Calculated properties

gamma-LiBO<sub>2</sub> (110) surface, 8.9 Å thick layer by PBEsol+D3 → calculated direct band gap 6.096 eV; vs observed: bulk LiBO2 (P21/c): optical gap = 7.56 eV (vacuum-UV transmission cutoff)
Zn<sub>3</sub>Si<sub>2</sub>GeN<sub>6</sub> (10-10) surface [P31m], 9.4 Å thick layer by DFT-LDA → calculated direct band gap 0.785 eV
zinc-blende BP (110) surface [F-43m], 9.6 Å thick layer by HSE → calculated direct band gap 2.346 eV; vs observed: BP (F-43m): smallest direct gap = 4.25 eV (film, photo- and electroreflectance)
Y<sub>2</sub>TeO<sub>6</sub> [R-3] by GGA-PBE → calculated direct band gap 3.076 eV